Task: estimate the PBE+D3(BJ) result for CaCdI4 (P2/m).
Answer: lattice parameter along the a axis 6.901 Å, cell parameter along the b axis 4.324 Å, unit cell dimension c 7.509 Å, mass density 4.892 g cm⁻³, ⟨d_NN⟩ 3.037 Å and angle β between the conventional lattice vectors a and c 90.32 °

Q: What does PET-OMat-S (machine-learned potential) give for In4Ga3As7 (R3m)?
A: The Hill shear modulus is 28.04 GPa, the Young's modulus (Voigt–Reuss–Hill average) is 71.17 GPa, the C11 is 92.28 GPa, the C12 is 32.11 GPa, the C13 is 27.33 GPa and the C33 is 104.5 GPa.

Task: estimate the PET-OMAD-S (machine-learned potential) result for rhombohedral scandium indium oxide ScInO3 (R3c) (biaxial ε_∥ = -4.5%, (0001) plane).
Answer: lowest ω_opt(Γ) (< 0 if imaginary) 141.5 cm-1

Task: estimate the DFT-PBE result for AgCuH2O2 (P-4m2).
Answer: ΔE_f -0.4 eV per atom

Task: estimate the PET-OMat-S (machine-learned potential) result for wurtzite GaN (P63mc) (+1% uniaxial strain along [1-100]).
Answer: volume 12 A^3/atom
Experiment gives unstrained GaN (P63mc) a volume of 11.52 Å³/atom (diffraction).

Task: estimate the RPBE result for SiC (Cm).
Answer: volume 11 A^3/atom
In the lab, SiC (R3m) shows a volume of 10.33 Å³/atom (diffraction).

Task: estimate the GFN1-xTB (tight binding) result for tetragonal ordered Ga0.8Al0.2As (I-4) (biaxial ε_∥ = -0.8%, (001) plane).
Answer: volume 23 A^3/atom

Q: What does DFT (r2SCAN) give for β-cobalt aluminide (biaxial ε_∥ = -0.5%, (110) plane)?
A: The volume is 11 A^3/atom.

Task: estimate the DFT-PBE result for monoclinic platinum palladium silicide Pt3PdSi4 (Pm) (-2% axial strain in the [100] direction).
Answer: longest Si–X distance (X = first-shell neighbor) 2.863 Å and average transverse strain 0.633 %

Task: estimate the DFT (LDA) result for hexagonal cobalt ditelluride (P6_3/mmc).
Answer: volume 22 A^3/atom
Measurements on CoTe2 (Pnnm) find a volume of 21.60 Å³/atom (diffraction).

Q: What does DFT-PBE give for rhombohedral molybdenum tantalum silicide MoTaSi2 (R-3m)?
A: The B_0 is 167 GPa.

Task: estimate the DFT-PBEsol result for trigonal Cu2CdSiO4 (P-3m1).
Answer: volume 12 A^3/atom